Computed values

r²SCAN+U gives CuMnTeO<sub>6</sub> [P4<sub>2</sub>nm] a root mean square atomic displacement (Cu, ∥ c, 298 K) of 0.056 Å, an rms displacement of Cu perpendicular to c at 298 K of 0.067 Å, a root mean square atomic displacement (Mn, ∥ c, 298 K) of 0.054 Å, an rms displacement of Mn perpendicular to c at 298 K of 0.060 Å, a root mean square atomic displacement (Te, ∥ c, 298 K) of 0.050 Å and an rms displacement of Te perpendicular to c at 298 K of 0.055 Å.

r2SCAN predicts that KZn₂(BO₃)Cl₂ [#155] has a wavenumber of the most intense Raman band of 93 cm⁻¹, an integrated intensity of the strongest Raman line as a percentage of the total of 55, an absolute Raman efficiency of the dominant peak of 46 ×10⁻⁹ per cm per sr, a total Raman efficiency S<sub>tot</sub> of 84 ×10⁻⁹ per cm per sr and an average electronic contribution to the dielectric constant of 2.40.

r²SCAN+U and HSE06 gives Ag2Ni3F8 [C2/m] a frequency ω of the strongest infrared-active mode of 363 cm⁻¹, an integrated molar absorption coefficient of the strongest IR band of 451 km/mol, an infrared intensity sum of 2313 km/mol and a highest polar LO phonon frequency of 491 cm⁻¹.

r2SCAN gives VS [Cmcm] (T/K = 600) a κ<sub>L</sub> along a of 7.4 W m-1 K-1, a κ<sub>L</sub>,b of 7.8 W m-1 K-1 and a lattice thermal conductivity along the c axis of 11 W m-1 K-1.

r²SCAN+rVV10 gives Ga<sub>2</sub>Te<sub>5</sub> [I4/m] (T/K = 300) a Λ<sub>median</sub> of heat-carrying phonons of 55 nm, a median group velocity of heat-carrying phonons of 1.6 km s⁻¹ and a median lifetime of heat-carrying phonons of 33 ps.

r²SCAN+U predicts that FePO4 [Cmcm] (at 600 K) has a κ<sub>L</sub> along a of 5.2 W m-1 K-1, a κ<sub>L</sub>,b of 4.3 W m-1 K-1 and a lattice thermal conductivity along the c axis of 3.6 W m-1 K-1.

r²SCAN+rVV10 predicts that Rb<sub>2</sub>Se<sub>2</sub> [P-62m] has a Rb RMS displacement per axis at 298 K of 0.166 Å and a Se RMS displacement per axis at 298 K of 0.163 Å.

r²SCAN+U gives natisite-type Li<sub>2</sub>VSiO<sub>5</sub> an atomic volume of 9.9 Å^3/atom. When it is measured, the volume is 9.98 Å³/atom (293 K, diffraction).

r2SCAN gives MgZr<sub>4</sub>N<sub>5</sub> [I4/m] a Mg RMS displacement per axis at 298 K of 0.068 Å, a Zr RMS displacement per axis at 298 K of 0.052 Å and a N RMS displacement per axis at 298 K of 0.061 Å.

r²SCAN + spin-orbit coupling gives AgCuAl<sub>2</sub>O<sub>4</sub> [P-6m2] (remark: The undoped crystal's own electrons and holes change the coefficient by 10 μV/K or more up to 10¹⁸ per cm³ at 900 K, and the second set's often at heavier doping and lower temperature too. Those values hang on the gap, and on giving electrons and holes the same relaxation time. r2SCAN usually makes a gap too narrow. HSE06 gives these bands a gap of 2.34 eV) a 900 K intrinsic carrier concentration of 2.1e+17 per cm³.

r²SCAN + spin-orbit coupling gives Cu<sub>2</sub>HgIn<sub>2</sub>S<sub>5</sub> [Cm] (remark: The undoped crystal's own electrons and holes change the coefficient by 10 μV/K or more up to 10¹⁹ per cm³ at 300 K, up to 10²⁰ at 600 K and up to 10²⁰ at 900 K, and the second set's often at heavier doping and lower temperature too. Those values, of which some even have their sign reversed, hang on the gap, and on giving electrons and holes the same relaxation time. r2SCAN usually makes a gap too narrow. HSE06 gives these bands a gap of 0.75 eV) an intrinsic Seebeck coefficient at room temperature of -41 μV K⁻¹, an intrinsic Seebeck coefficient at 600 K of -54 μV K⁻¹ and an intrinsic Seebeck coefficient at 900 K of -62 μV K⁻¹.

r²SCAN + spin-orbit coupling predicts that LaPdScTe<sub>3</sub> [P2<sub>1</sub>/m] (remark: The undoped crystal's own electrons and holes change the coefficient by 10 μV/K or more up to 10²⁰ per cm³ at 300 K, up to 10²⁰ at 600 K and up to 10²⁰ at 900 K, and the second set's often at heavier doping and lower temperature too. Those values, of which some even have their sign reversed, hang on the overlap, and on giving electrons and holes the same relaxation time. r2SCAN can close a real gap. HSE06 gives these bands no gap) has an intrinsic Seebeck coefficient at room temperature of -3 μV K⁻¹, an intrinsic Seebeck coefficient at 600 K of -11 μV K⁻¹ and an intrinsic Seebeck coefficient at 900 K of -25 μV K⁻¹.

r²SCAN+rVV10 predicts that ordered Ba<sub>0.2</sub>Sr<sub>0.8</sub>Te [I4/mmm] has an E<sub>f</sub> of -2.04 eV atom⁻¹.

r²SCAN + spin-orbit coupling gives electrons in the conduction band of TlSbP<sub>2</sub>S<sub>6</sub> [P2<sub>1</sub>] a (S²σ/τ)_max at room temperature of 6.5 ×10¹⁰ W/(m K² s), a (S²σ/τ)_max at T = 600 K of 14 ×10¹⁰ W/(m K² s) and a (S²σ/τ)_max at T = 900 K of 17 ×10¹⁰ W/(m K² s).

r2SCAN predicts that CuAl2Cr3S8 [R3m] has a highest phonon frequency ω<sub>max</sub> of 461 cm⁻¹, a highest longitudinal-optic mode frequency at the Brillouin zone centre of 457 cm⁻¹, a ⟨ω<sub>ph</sub>⟩ of 263 cm⁻¹, a Debye temperature from the first moment of the phonon density of states of 505 K, a widest gap in the phonon density of states of 0 cm⁻¹ and a vibrational zero-point energy of 49.0 meV/atom.

r2SCAN gives Ba2Lu2O5 [Ima2] (at 600 K) an a-axis lattice thermal conductivity of a single 100 nm grain of 1.2 W m-1 K-1, a lattice contribution to the thermal conductivity along b within one grain of size 100 nm of 1.2 W m-1 K-1 and a κ<sub>L</sub> ∥ c (within one 100 nm grain) of 1.2 W m-1 K-1.

r2SCAN gives SnP<sub>2</sub>N<sub>4</sub> [Cmm2] (T/K = 300) a lattice thermal conductivity of 13 W m-1 K-1, an isotopically pure κ<sub>ph</sub> of 13 W m-1 K-1, a κ<sub>L</sub> at 100 nm grain size of 4.3 W m-1 K-1, a thermal diffusivity of the lattice of 7.1 mm²/s, a volumetric heat capacity at constant volume of 1.80 MJ/(m³ K) and an anharmonic phonon linewidth as a percentage of phonon frequency (weighted by heat capacity) of 0.67.

r2SCAN predicts that ordered MgSn<sub>0.5</sub>Si<sub>0.5</sub>P<sub>2</sub> [I-4] (remark: signs depend on the cell's orientation) has a d<sub>14</sub> of -3.1 pC/N, a d<sub>15</sub> of 1.1 pC/N, a d<sub>31</sub> of -0.2 pC/N and a d<sub>36</sub> of -4.8 pC/N.

r²SCAN + spin-orbit coupling predicts that HgZnO2 [R-3m] (remark: The undoped crystal's own electrons and holes change the coefficient by 10 μV/K or more up to 10¹⁸ per cm³ at 900 K, and the second set's often at heavier doping and lower temperature too. Those values hang on the gap, and on giving electrons and holes the same relaxation time. r2SCAN usually makes a gap too narrow. HSE06 gives these bands a gap of 2.28 eV) has an undoped thermopower S at 600 K with relaxation time inversely proportional to the DOS of -906 μV K⁻¹ and an undoped thermopower S at 900 K with relaxation time inversely proportional to the DOS of -595 μV K⁻¹.

r²SCAN+rVV10 gives ZnIn<sub>2</sub>TeSe<sub>3</sub> [P1] (T/K = 300) a lattice thermal conductivity of 4.7 W m-1 K-1, an isotopically pure κ<sub>ph</sub> of 4.7 W m-1 K-1, a κ<sub>L</sub> at 100 nm grain size of 2.6 W m-1 K-1, a thermal diffusivity of the lattice of 3.3 mm²/s, a volumetric heat capacity at constant volume of 1.40 MJ/(m³ K) and an anharmonic phonon linewidth as a percentage of phonon frequency (weighted by heat capacity) of 0.98.

HSE06 + spin-orbit coupling predicts that electrons in the conduction band of Ba<sub>2</sub>SrO<sub>3</sub> [Immm] has a thermopower at 600 K for a doping level of 1e+18 cm⁻³ of -586 μV K⁻¹, a thermopower at 600 K for a doping level of 1e+19 cm⁻³ of -390 μV K⁻¹, a thermopower at 600 K for a doping level of 1e+20 cm⁻³ of -208 μV K⁻¹ and a thermopower at 600 K for a doping level of 1e+21 cm⁻³ of -67 μV K⁻¹.

r²SCAN + spin-orbit coupling gives electrons in the conduction band of SrAl<sub>2</sub>GeO<sub>6</sub> [C2/c] a thermopower at 900 K for a doping level of 1e+18 cm⁻³ of -533 μV K⁻¹, a thermopower at 900 K for a doping level of 1e+19 cm⁻³ of -336 μV K⁻¹ and a thermopower at 900 K for a doping level of 1e+20 cm⁻³ of -155 μV K⁻¹.

r²SCAN+rVV10 predicts that Y(NH<sub>3</sub>)(BH<sub>4</sub>)<sub>3</sub> [Cmc2<sub>1</sub>] (remark: has imaginary modes; without LO-TO splitting) has a maximum zone-center phonon frequency (no LO-TO splitting) of 3529 cm⁻¹.

HSE06 + spin-orbit coupling gives electrons in the conduction band of Ba<sub>4</sub>Nb<sub>2</sub>O<sub>9</sub> [P6<sub>3</sub>/m] a thermopower at 600 K for a doping level of 1e+18 cm⁻³ of -684 μV K⁻¹, a thermopower at 600 K for a doping level of 1e+19 cm⁻³ of -486 μV K⁻¹, a thermopower at 600 K for a doping level of 1e+20 cm⁻³ of -290 μV K⁻¹ and a thermopower at 600 K for a doping level of 1e+21 cm⁻³ of -110 μV K⁻¹.